r2SCAN gives fcc palladium (remark: doubtful) a density of states within about 0.4 eV of the Fermi level of 1.590 states/eV per atom.
r2SCAN gives Nb2Ta2TiHfC6 (P3m1, #156) (SL with (m, n) = (2, 2)) a density of states within about 0.4 eV of the Fermi level of 0.287 states/eV per atom.
PBEsol predicts that Fe2TeSeS2 (Pm, #6) (SL with (m, n) = (2, 2)) has a calculated band gap of 0.32 eV.
HSE06 gives a sheet of ScBiSe2Te (two layers, parallel, Te over Sc) a calculated band gap of 0.54 eV.
PET-MAD-S 1.6 (machine-learned potential) predicts that MgNb3 (Pm-3n) has a formation energy of 0.26 eV/atom.
PBEsol predicts that Ga2AlBN2As2 (Pm) (1 + 1 superlattice) has a calculated band gap of 0.00 eV.
r²SCAN+rVV10 gives Al2Ni2Cu3Ag (Pmm2, #25) a density of states within about 0.4 eV of the Fermi level of 0.441 states/eV per atom.
SevenNet-l3i5 (machine-learned potential) predicts that Zn2Hg2TeSSe2 (R3m, #160) (SL with (m, n) = (1, 1)) has a bulk modulus of 45 GPa.
r2SCAN gives FeCoNi (I4mm) (remark: doubtful: it includes the strain energy of another functional's geometry) a formation energy of -0.03 eV/atom.
PET-OMat-S+D3(BJ) (machine-learned potential) gives In2AgNaSe4 (I-4, #82) (SL with (m, n) = (1, 1)) a shear modulus (Hill average) of 8.46 GPa, a Young's modulus (Hill average) of 23.68 GPa, a highest zone-centre vibration of the computed cell of 215.5 cm⁻¹, a Poisson's ratio (Hill average) of 0.399, a longitudinal speed of sound in a polycrystal of 3.217 km/s and a transverse speed of sound in a polycrystal of 1.321 km/s.
PBE gives GaAlIn2Sc2N6 (Pmm2, #25) (SL with (m, n) = (1, 1)) a volume of 11.3 Å³/atom.
LDA gives cubic barium dichloride (remark: doubtful: it includes the strain energy of another functional's geometry) a formation energy of -2.77 eV/atom. As measured, BaCl2 (Pnma) has a formation enthalpy of -855 kJ/mol (298 K).
r²SCAN+rVV10+SOC gives an isolated sheet of tungsten(IV) sulfide (WS2) an electron affinity of 3.91 eV.
GFN1-xTB (tight binding) gives an isolated sheet of germanium carbide (GeC) (180°-twisted bilayer, C-on-Ge stacking) a binding energy of the two layers of 0.163 J/m².
PBE gives Cs4PdPtC4 (P-3m1) (1 + 1 superlattice) a formation energy of -0.08 eV/atom.
rev-vdW-DF2 predicts that an isolated sheet of B2CTe (180°-twisted bilayer, B-on-Te stacking) has a density of states within about 0.2 eV of the Fermi level of 0.251 states/eV per atom and a binding energy of the two layers of 0.597 J/m².
PBE+D3(BJ) predicts that an isolated sheet of HfSeTe (bilayer, 0° twist, Te atop Se) has a density of states within about 0.2 eV of the Fermi level of 0.215 states/eV per atom and a binding energy of the two layers of 0.288 J/m².
PBEsol gives GaAlPAs (P-4m2, #115) (SL with (m, n) = (2, 2)) a volume of 21.5 Å³/atom.
PBEsol gives calcite-type ScBO3 (R-3c) a lattice constant a of 4.765 Å, a lattice constant c of 15.22 Å, a density of 3.455 g/cm³, a mean distance to the nearest neighbour of 1.531 Å and a mean distance from Sc to its 6 nearest neighbours of 2.121 Å. In experiments on ScBO3 (R-3c), a = 4.754, c = 15.277 Å (powder, X-ray diffraction at ambient conditions) and the density is 3.45 g/cm³ (calcite type).
PBE gives Ba2Ag2BiAs (P-6m2) (1 + 1 superlattice) a volume of 32.1 Å³/atom.
PBEsol predicts that HgCuLi2Sb2 (P3m1, #156) (SL with (m, n) = (1, 1)) has a density of states within about 0.4 eV of the Fermi level of 0.279 states/eV per atom.
HSE06@PBE predicts that Cd2Zn2Se2TeS (P3m1) (2 + 2 superlattice) has a calculated band gap of 1.16 eV.
LDA (VWN) predicts that fcc iridium has a density of states within about 0.4 eV of the Fermi level of 0.984 states/eV per atom, a Drude plasma energy (mean over directions) of 10.43 eV and a resistivity times mean free path, ρλ (mean over directions) of 3.735 10⁻¹⁶ Ω m². Experimentally, Ir (Fm-3m) has a product of resistivity and mean free path of 3.8 10⁻¹⁶ Ω m² (film, 295 K, by Fuchs' model, Fuchs-Sondheimer fit of resistivity against thickness).
r²SCAN+rVV10 gives an isolated sheet of ZrSSe (180°-twisted bilayer, S-on-Zr stacking) (remark: doubtful) an ionization energy of 6.27 eV.
r²SCAN+rVV10 predicts that an isolated sheet of dibismuth triselenide (Bi2Se3) has a calculated band gap of 1.25 eV.
SevenNet-0 (machine-learned potential) predicts that InCuCo (P3m1, #156) has a bulk modulus of 138 GPa.
PET-MAD-S 1.6+D3(BJ) (machine-learned potential) predicts that ZnCdS2 (P3m1, #156) has a volume of 22.0 Å³/atom.
MS2 predicts that BiLa4SbO4 (P4/nmm, #129) (SL with (m, n) = (2, 2)) (remark: doubtful: it includes the strain energy of another functional's geometry) has a formation energy of -2.84 eV/atom.
vdW-DF-cx predicts that W4AlTi (Cmme, #67) (SL with (m, n) = (2, 2)) has a density of states within about 0.4 eV of the Fermi level of 0.709 states/eV per atom.
PBE predicts that IrPtCo2Si4 (Pm) (2 + 2 superlattice) has a volume of 13.3 Å³/atom.
rev-vdW-DF2 predicts that palladous chloride (PdCl2) (R-3m, #166) has a formation energy of -0.37 eV/atom. When PdCl2 (phase not stated) is measured, the formation enthalpy is -180 kJ/mol (298 K).
HSE06@PBE predicts that low-cristobalite AlPO4 (C2221) has a calculated band gap of 7.55 eV. When AlPO4 (phase not stated) is measured, the optical gap is 8.1 eV.